{"compound": "RbNaTlBi", "space_group": "R3m", "system": "(112̄0) slab, d_slab = 10.6 Å", "method": "rev-vdW-DF2", "ionization energy [eV]": 3.2}
{"compound": "Ta₆Mo", "space_group": "I4/mmm", "system": "(001) slab, d_slab = 11.5 Å", "method": "DFT (PBEsol)", "density of states within about 0.2 eV of the Fermi level [states/eV per atom]": 0.998}
{"compound": "MnPdAl₂", "space_group": "P4/mmm", "method": "TM", "remark": "doubtful: it includes the strain energy of another functional's geometry", "formation energy [eV per atom]": -0.6}
{"compound": "antiferrodistortive strontium titanium oxide", "system": "F_O defect (6-fold site), dopant: F, 16.7%", "method": "EV93", "remark": "doubtful: a missing or small moment may come from starting with too little spin, or none", "calculated widest gap near the Fermi level [eV]": 2.425, "experiment": "undoped SrTiO3 (perovskite, I4/mcm): band gap = 3.22 eV (single crystal, 8 K, photoluminescence)"}
{"compound": "Cs2CeCl6", "space_group": "Fm-3m", "method": "HSE06 hybrid DFT", "volume [Å³ per atom]": 36, "experiment": "Cs2CeCl6 (P-3m1): volume = 32.48 Å³/atom (diffraction)"}
{"compound": "AgInSbS4", "space_group": "Imma", "method": "HSE06 hybrid DFT", "formation energy [eV per atom]": -0.3}
{"compound": "CuNi₂AlTe₄", "space_group": "I4̄", "method": "r2SCAN meta-GGA", "calculated band gap [eV]": 0.0}
{"compound": "Hf₃Cu₄Si₂", "space_group": "P6̄2m", "system": "(101̄0) slab, d_slab = 5.4 Å", "method": "MACE-MPA-0 (machine-learned potential)", "surface energy [J/m²]": 2.1}
{"compound": "AlNbO4", "space_group": "P2/c", "system": "(001) surface, 12.2 Å film", "method": "r2SCAN meta-GGA", "electron affinity [eV]": 3.8}
{"compound": "ScIrRh₆", "space_group": "Fm3̄m", "system": "Lu_Sc defect, 1/4 substitution", "method": "SevenNet-0 (machine-learned potential)", "substitution energy [eV]": -0.2}
{"compound": "Cd₄SeSPo₂", "space_group": "I4̄", "method": "r2SCAN meta-GGA", "bulk modulus [GPa]": 44}
{"compound": "Gd3SbO7", "space_group": "Cmcm", "method": "r2SCAN meta-GGA", "largest spin moment on one atom [μB]": 6.931}
{"compound": "Na₅AgAs₂", "space_group": "C2/m", "method": "PBEsol+D3", "calculated band gap [eV]": 0.4}
{"compound": "high-pressure cubic palladium difluoride", "system": "Al_Pd defect, 1/8 substitution", "method": "optB88-vdW", "remark": "doubtful: it includes the strain energy of another functional's geometry", "substitution energy [eV]": -7.9}
{"compound": "Nb₂W₂O₁₁", "space_group": "R3̄m", "method": "r²SCAN+D3(BJ)", "calculated smallest direct gap [eV]": 2.797}
{"compound": "PrC3O6H3", "space_group": "R3m", "system": "N substituting for O (3-fold site), 1 in 12", "method": "DFT (PBEsol)", "net spin moment of the cell [μB]": 3, "largest spin moment on one atom [μB]": 1.603}